Crystal	Symmetry	System	Theory	Remark	Result	measured
trigonal O6 Ru2 Sr1	P-31m, trigonal	-	B1WC	doubtful	computed largest energy gap near the Fermi level 0.529 eV; computed occupied-unoccupied gap 0.529 eV	band gap 0.4 eV (single crystal, 10 K, Ru L3 RIXS)
monoclinic Na2 O3 U1	C2/m, monoclinic	-	GGA-PBEsol	-	minimum distance between any two atoms 2.236 Å	-
triclinic C2 N5 Zr7	P-1, triclinic	-	optB88-vdW	-	near-Fermi-level density of states (DOS, window half-width ≈ 0.4 eV) 0.301 states/eV per atom	-
orthorhombic C1 Cr3	Pnma, orthorhombic	(010) face, 16.5 Å film	r²SCAN	-	near-Fermi-level density of states (DOS, window half-width ≈ 0.2 eV) 0.853 states/eV per atom	-
cadmium(II) iodide (CdI2)	-	atomically thin sheet	r²SCAN	-	lattice constant a 4.288 Å; vertical height h between the lowest and highest atoms 3.429 Å	-
tetragonal Al4 Ga2 La1 Pt1	P4/mmm, tetragonal	-	r2SCAN+rVV10	-	near-Fermi-level density of states (DOS, window half-width ≈ 0.4 eV) 0.201 states/eV per atom	-
tetragonal Au1 Cu1 N1 Ni2	P4/mmm, tetragonal	-	r²SCAN	-	near-Fermi-level density of states (DOS, window half-width ≈ 0.4 eV) 0.558 states/eV per atom	-
monoclinic Al1 Cu4	P21/m, monoclinic	(100) face, 8.4 Å film	MACE-MPA-0 (machine-learned potential)	-	specific surface energy 1.5 J/m2	-
MgCdHgZnS4	I-4	-	HSEsol	-	conduction-band effective mass 0.19 m_0	-
tetragonal Co1 Ge3 La1	I4mm, tetragonal	(100) face, 4.3 Å film	GGA-PBEsol	-	specific surface energy 1.2 J/m2	-
monoclinic La2 Lu1 O6 Y1	P21/c, monoclinic	neutral O vacancy (site 3 of 3), 40-atom cell, from the pure elements	r2SCAN+D3(BJ)	-	E_f 7.1 eV	-
rhombohedral Ca1 Cu1 Pd1 Zn1	R3m, rhombohedral	(11-20) face, 8.5 Å film	r²SCAN	-	work function 3.9 eV	-
orthorhombic F2 O1 Pt1	Pca21, orthorhombic	atomically thin sheet, 2 layers	r2SCAN+D3(BJ)	-	cleaving energy 0.3 J/m2	-
tetragonal Ga1 Pd1 Zr2	P4/mmm, tetragonal	(110) face, 10.7 Å film	LDA	-	near-Fermi-level density of states (DOS, window half-width ≈ 0.2 eV) 0.895 states/eV per atom	-
trigonal Mo2 S8 Sn1 V1	P3m1, trigonal	Sb-for-Mo substitution (site 1 of 2), 1 in 6	rVV10	-	substitution energy 3.9 eV	-
Ba1 Fe1 O5 Sr2	-	(010)-oriented film, about 12 Å thick (on the ordered crystal's own axes), with S for the outermost O	vdW-DF-cx	-	largest local magnetic moment (spin contribution) 3.362 μB	-
monoclinic As3 Cd2 P1 Pb2	C2, monoclinic	-	r²SCAN	-	VRH shear modulus G 22.09 GPa; Young's modulus E in the Hill approximation 57.87 GPa; VRH Poisson's ratio 0.310; longitudinal acoustic velocity (polycrystalline average) 3.551 km/s; polycrystalline transverse sound velocity 1.865 km/s; θD^el 201.6 K	-
tetragonal As2 Ba1 Nb1 Rh1	I-4m2, tetragonal	-	WC	doubtful: it includes the strain energy of another functional's geometry	heat of formation -0.8 eV/atom	-
monoclinic Ga2 Se1 Te2	Cc, monoclinic	-	PET-MAD-S 1.6 (machine-learned potential)	-	heat of formation -0.5 eV/atom	-
MgZnO2	P-4m2	(100) surface, 14.6 Å film	HSE	-	computed direct band gap 3.485 eV	MgZnO2 (alloy, P63mc): band gap 4.5 eV (film)
tetragonal dimanganese boride (Mn2B)	I4/mcm, tetragonal	Fe-for-Mn substitution, 1 in 16	LDA	-	near-Fermi-level density of states (DOS, window half-width ≈ 0.4 eV) 0.996 states/eV per atom; cell spin magnetic moment 0.003 μB; largest local magnetic moment (spin contribution) 0.009 μB	-
monoclinic In4 Pd3	C2/m, monoclinic	-	r²SCAN	-	V/N 21 Å^3/atom	-
BeZnSn2As4	I-4	-	PET-MAD-S 1.6 (machine-learned potential)	-	compression modulus 61 GPa	-
tetragonal Au1 Ti2	I4/mmm, tetragonal	-	HSE03	-	computed energy band gap 0.0 eV	-
tetragonal Ir2 Ta1 Ti5	P-4m2, tetragonal	neutral Ti vacancy (site 2 of 2), 32-atom cell, from the pure elements	optB86b-vdW	doubtful: it includes the strain energy of another functional's geometry	E_f 2.7 eV	-
hexagonal Al1 Au1 Hf1	P-6m2, hexagonal	-	r²SCAN	-	lattice constant a 4.424 Å; c 3.165 Å; mass density 12.46 g/cm3; average distance from each atom to its closest neighbor 2.704 Å; minimum distance between any two atoms 2.554 Å	-
tetragonal vanadium(III) oxyfluoride (VOF)	P41212, tetragonal	-	r2SCAN+D3(BJ)-ATM	-	net magnetization 0.7 μB per atom	-
cubic F5 H3 Ti4	P-43m, cubic	-	LDA	-	V/N 9 Å^3/atom	-
orthorhombic Al1 Ce1 Ni1 Si3	Cmcm, orthorhombic	-	PET-OMat-S (machine-learned potential)	doubtful: it relaxed to a cell whose proportions differ from the given one's by over 8%	VRH shear modulus G 42.07 GPa; Young's modulus E in the Hill approximation 110.4 GPa; max. Γ phonon freq. (computed cell) 385.4 1/cm; CeNiAl4–CeNiSi4 mixing energy (Cmcm endmembers as reference) -23.26 meV atom⁻¹; VRH Poisson's ratio 0.312; longitudinal acoustic velocity (polycrystalline average) 5.411 km/s	-
monoclinic Ag4 Cu3	C2/m, monoclinic	(001) face, 7.5 Å film	r2SCAN+D4	-	work function 4.0 eV	-
InGa5Se5S	Cm	-	LDA	-	harmonic average of the effective mass of holes over crystal directions 0.212 m_0	-
monoclinic Cd5 S6 Zn1	Pm, monoclinic	neutral Cd vacancy (site 2 of 5), 24-atom cell	r²SCAN	doubtful: the moment doesn't fit the electron count, so bands are partly filled on this k-mesh	cell spin magnetic moment 1.659 μB; largest local magnetic moment (spin contribution) 0.358 μB	-